First-principles data

| Compound | Space group | Functional | Remark | Result | expt. |
|---|---|---|---|---|---|
| Pd2In3 | P-3m1 | HSE06 | doubtful: it includes the strain energy of another functional's geometry | energy of formation -0.7 eV per atom | formation enthalpy -285 kJ/mol (300 K, high-temperature direct drop calorimetry) |
| AgInPtO4 | Imma | HISS | - | calculated widest gap near the Fermi level 2.755 eV; calculated gap between filled and empty levels 2.755 eV | - |